Experiment gives LaC2 (I4/mmm) a volume of 16.95 Å³/atom (diffraction). At the SevenNet-0 (machine-learned potential) level, tetragonal LaC2 shows an average volume per atom of 17 Å^3/atom. According to HSE06, AgAl2AsSe2 (I-4m2) has an average volume per atom of 24 Å^3/atom. According to PBEsol, Hf4CO (P2/m) has an average volume per atom of 15 Å^3/atom. According to SOGGA, Hg3NBr3 (Pm) has an average volume per atom of 26 Å^3/atom. According to WC, TiSiC2 (R3m) ([0001] axis strained uniaxially by -0.5%) has an average volume per atom of 12 Å^3/atom. At the r2SCAN level, Cd3Nb2O8 (C2/m) shows an average volume per atom of 14 Å^3/atom. At the PET-MAD-S 1.6 (machine-learned potential) level, Sc4La3BiO12 (P1) ((001) in-plane biaxial strain of -1%) shows an average volume per atom of 13 Å^3/atom. At the PET-OMat-S (machine-learned potential) level, Al3GaSb3P (R3m) shows an average volume per atom of 28 Å^3/atom. Experiment gives unstrained V (Im-3m) a volume of 13.83 Å³/atom (298 K, diffraction). According to PET-OMAD-S (machine-learned potential), body-centered cubic V ([111] axis strained uniaxially by -1.5%) has an average volume per atom of 13 Å^3/atom. According to PBEsol, Ca2C4N4Se3S (P1) has an average volume per atom of 18 Å^3/atom. At the optB88-vdW level, In2CdF4 (I4/mmm) ((001) in-plane biaxial strain of +3.6%) shows an average volume per atom of 18 Å^3/atom. According to MS1, AgHg2GaS4 (I-42m) has an average volume per atom of 24 Å^3/atom. According to PBEsol, Fe2CrCSn (P4/mmm) ([001] axis strained uniaxially by +1.5%) has an average volume per atom of 11 Å^3/atom. According to B3LYP, AuCd2GaTe4 (I-42m) has an average volume per atom of 35 Å^3/atom. According to PET-MAD-S 1.6+D3(BJ) (machine-learned potential), Ir2SeSF2 (Pm) has an average volume per atom of 17 Å^3/atom. According to PBEsol, WTi5C4Si2 (P3m1) has an average volume per atom of 12 Å^3/atom.